First-principles data

PBEsol run on HfNb2VO8 in Cmmm, orthorhombic, ε_[001] = -0.8%, uniaxial finished: average volume per atom = 11.4 Å³/atom
rev-vdW-DF2 run on PbSi7C4Ge4 in P3m1, trigonal finished: average volume per atom = 15.8 Å³/atom
PET-MAD-S 1.6 (machine-learned potential) run on hexagonal tungsten mononitride in P-6m2, hexagonal, ε_[1-100] = +2.4%, uniaxial finished: average volume per atom = 10.2 Å³/atom; vs measured: unstrained WN (P-6m2): volume 10.23 Å³/atom (diffraction)
GFN1-xTB (tight binding) run on SiGe in I-4m2, tetragonal finished: average volume per atom = 23.1 Å³/atom
PBE run on Cd2SSe in R3m finished: average volume per atom = 27.9 Å³/atom
PET-MAD-S 1.6 (machine-learned potential) run on CsCl-type CsH in Pm-3m finished: average volume per atom = 27.9 Å³/atom; vs measured: CsH (Fm-3m): volume 32.40 Å³/atom (diffraction)
LDA run on In3P2Sb in P3m1, trigonal finished: average volume per atom = 27.6 Å³/atom
PBEsol run on alpha-PbO2-type tin(IV) oxide, +1% equibiaxial strain in (010) finished: average volume per atom = 12.1 Å³/atom; vs measured: unstrained SnO2 (P42/mnm): volume 11.92 Å³/atom (diffraction)
r2SCAN run on Li4Co3OF8 in Cm, monoclinic finished: average volume per atom = 9.4 Å³/atom
r2SCAN run on Pb3ZrTi2O9 in Pmm2, orthorhombic, +1% equibiaxial strain in (001) finished: average volume per atom = 13.6 Å³/atom
PET-MAD-S 1.6 (machine-learned potential) run on Cs4BaBr6 in R-3c, rhombohedral, ε_[11-20] = +2.4%, uniaxial finished: average volume per atom = 46.3 Å³/atom
LDA run on InSbSe3 in R3m, rhombohedral, 2 GPa finished: average volume per atom = 23.1 Å³/atom
PBE run on Ta2O5 in I4/mmm finished: average volume per atom = 18.8 Å³/atom; vs measured: Ta2O5 (Pmmm): volume 12.73 Å³/atom (diffraction)
SevenNet-0 (machine-learned potential) run on BaSnZr2O6 in P4/mmm, tetragonal finished: average volume per atom = 15.1 Å³/atom
PBE run on SrI2 in Pnma, +1.5% uniaxial strain along [100] finished: average volume per atom = 45.3 Å³/atom; vs measured: unstrained SrI2 (Pnma): volume 42.38 Å³/atom (diffraction)
SCAN run on Zr3Mo2N5 in R-3m, -1.5% biaxial strain in the (0001) plane finished: average volume per atom = 11.0 Å³/atom